With PBEsol, we obtain for lead(II) fluoride(001) surface (P2₁2₁2₁, no. 19) (4.0 Å film) a CBM depth below vacuum of 1.64 eV.
With PBE, we obtain for ordered Ge₀.₅Si₀.₅C(110) surface (I-42d, no. 122) (9.5 Å film, hydrogen-capped) a VBM depth below vacuum of 4.81 eV.
Calculations on fluorite-type cobalt disilicide(111) surface (Fm-3m, no. 225) (6.2 Å film) with PBEsol (remark: doubtful: it includes the strain energy of another functional's geometry) yield a surface energy of 1.64 J/m².
With LDA, we obtain for a carbon-on-nitrogen substitution (C_N) in ordered MgSn₀.₅Si₀.₅N₂ (I-4, no. 82) (1 in 16) (remark: doubtful: it includes the strain energy of another functional's geometry) a substitutional energy of 4.80 eV.
With PBE+D3, we obtain for magnesium germanium nitride(11-20) surface (P3m1, no. 156) (4.9 Å film) a CBM depth below vacuum of 4.42 eV.
Calculations on CGePbSi (P3m1, no. 156) with r2SCAN yield a N(E) within ~0.2 eV of E_F of 0.083 states/eV per atom.
Calculations on a zinc-on-silicon substitution (Zn_Si) in CoNi₃Si₈ (Pm-3m, no. 221) (1 in 16) with revPBE yield a N(E) within ~0.4 eV of E_F of 0.222 states/eV per atom.
With SCAN, we obtain for Br₆PbZr (P312, no. 149) a computed E_g of 2.95 eV.
With r2SCAN, we obtain for δ′-niobium mononitride an average volume per atom of 10.7 A^3/atom. As measured, it has a volume of 10.55 Å³/atom (diffraction).
Calculations on ordered Hf₀.₂₅Zr₀.₅Ti₀.₂₅N (P2/m, no. 10) with r2SCAN yield a unit cell dimension a of 5.490 Å, a lattice constant b of 3.180 Å and a c of 5.513 Å.
Calculations on a 2D sheet of MoSe₂TaTe₂ with WC (remark: doubtful) yield a N(E) within ~0.4 eV of E_F of 0.546 states/eV per atom.
Calculations on the (110) surface of zinc-blende CdSe (F-43m) (6.6 Å film) with HSEsol yield a computed E_g of 2.29 eV. As measured, bulk CdSe (zincblende, F-43m) has a band gap of 1.7 eV (300 K).
With optB88-vdW, we obtain for Ba₂Pt₃Sb₃Sr (R32, no. 155) a N(E) within ~0.2 eV of E_F of 0.556 states/eV per atom.
With PET-OMAD-S (machine-learned potential), we obtain for TaNb3 (Fm-3m) an average volume per atom of 17.6 A^3/atom.
With LDA, we obtain for a (010) thin film of MoTa (about 9 Å thick ({110} on the underlying cubic axes), with Ti for the outermost Ta) an electron work function of 4.11 eV.
With PET-OMat-S (machine-learned potential), we obtain for GeNiPtSi(010) surface (P2₁/m, no. 11) (3.6 Å film) a surface energy of 0.95 J/m².
Calculations on a 2D sheet of tungsten sulfoselenide (C2/m, no. 12) (1 layer) with r2SCAN+D3(BJ)-ATM yield a VBM depth below vacuum of 5.57 eV.
With PBE0@PBE, we obtain for gamma-potassium nitrate(11-20) surface (8.3 Å film) a computed E_g of 6.07 eV.
Calculations on an aluminum-on-zinc substitution (Al_Zn) in ordered Mg₀.₅Zn₀.₅Sn₀.₅Ge₀.₅O₃ (R3, no. 146) (1 in 4) with PBEsol yield a unit cell dimension a of 5.159 Å, a c of 13.80 Å, an average of the 3 shortest interatomic distances from the doping site of 1.882 Å and a lattice volume change on a per-atom basis of -0.326 %.
Calculations on a 2D sheet of gallium(II) sulfide (P6₃mc, no. 186) (3 layers) with LDA yield a CBM depth below vacuum of 4.03 eV.
With r2SCAN, we obtain for PbCdSSe (P63mc) a heat of formation of -0.63 eV atom⁻¹.
Calculations on Ru₂Si(001) surface (Pnma, no. 62) (14.8 Å film) with PBEsol yield a surface energy of 2.70 J/m².
With PBEsol, we obtain for CoPd(10-10) surface (R-3m, no. 166) (4.6 Å film) a total magnetic moment per atom of 1.16 μB per atom.
With PBE, we obtain for Ga6AlInN8 (Pm) an enthalpy of mixing ΔH_mix from the Pmc21 end members Ga₃AlN₄ and Ga₃InN₄ of 13.47 meV atom⁻¹.
Calculations on ordered Ta₁.₅Nb₁.₅CN₂ (Cm, no. 8) with PBE yield a mean nearest-neighbour (NN) distance of tantalum for a coordination number of 3 of 2.144 Å and a mean nearest-neighbour (NN) distance of niobium for a coordination number of 3 of 2.148 Å.
Calculations on hcp Ni (P63/mmc) with vdW-DF-C09 (remark: doubtful) yield a ⟨v_F⟩ of 2.006 10⁵ m/s.
With PBE, we obtain for the (001) surface of diamond-cubic Ge (Fd-3m) (10.1 Å film, hydrogen-capped) a VBM depth below vacuum of 4.75 eV.
With PW91, we obtain for L12 Ni₃Pt (Pm-3m, no. 221) (remark: doubtful) a ⟨v_F⟩ of 2.307 10⁵ m/s.
Calculations on a sheet of MoSSe (P63mc) (3 layers) with PBE+D3(BJ) (remark: doubtful: the gap is so narrow that the bands may be inverted) yield a harmonic average of the effective mass of holes over crystal directions of 1.098 m0.
With PBEsol, we obtain for Cl₃CsLi₂ (Cmcm, no. 63) a heat of formation of -1.91 eV atom⁻¹.
With SevenNet-0+D3(BJ) (machine-learned potential), we obtain for an iodine substitutional (I_Se) in selenium (P3₁21, no. 152) (1 in 27) a substitutional energy of -0.24 eV.
Calculations on a bismuth-on-tellurium substitution (Bi_Te) (site 2 of 4) in PbSeSn₄Te₄ (Fmm2, no. 42) (1 in 12) with r2SCAN+rVV10 (remark: doubtful: the moment doesn't fit the electron count, so bands are partly filled on this k-mesh) yield a net spin magnetic moment per cell of 0.539 μB and a largest local spin magnetic moment μ_spin of 0.120 μB.